Simulation summary

Bi2SeTe2 (R-3m) was studied in SevenNet-l3i5+D3(BJ) (machine-learned potential), where its average volume per atom equals 31.7 Å³ per atom.

ThSc (P4/mmm) was studied in PET-MAD-S 1.6 (machine-learned potential), where its average volume per atom equals 28.6 Å³ per atom.

Within GGA-PBEsol, a (110)-oriented MgO2Zn surface (P4/mmm) (8.5 Å slab) is found to have a surface energy σ of 0.87 J/m2.

When PtSn4 (Ccce) is measured, a = 6.419 Å (298 K, Bond X-ray diffractometry, on the paper's own axes). Within r²SCAN, PtSn4 (Ccce) is found to have a cell length a of 6.482 Å, a cell parameter along the b axis of 11.51 Å, a lattice parameter c of 6.431 Å, a D_calc of 9.272 g/cm^3, an average nearest-neighbor distance of 2.799 Å and a minimum nearest-neighbour distance of 2.799 Å.

N on the O site in Li2O2Pd (Immm) (N doping level: 6.25%) was studied in LDA, where its total magnetization of the cell equals 1 μ_B and its maximum local spin moment equals 0.327 μ_B.

Within GGA-PBEsol, a (100)-oriented BaBiSr surface (Imm2) (7.7 Å slab) is found to have a surface energy σ of 0.46 J/m2.

A freestanding sheet of HfNbS4 (at an in-plane biaxial strain of +1%) was studied in LDA, where its calculated E_LUMO − E_HOMO equals 0.000 eV.

A neutral Ge-on-Si antisite (site 1 of 2) in GeSi3O8 (Cmmm) (24-atom cell) was studied in GGA-PBEsol, where its mean radial displacement of the defect's first coordination shell (positive outward) equals 0.065 Å and its maximum atomic displacement in the host lattice equals 0.081 Å.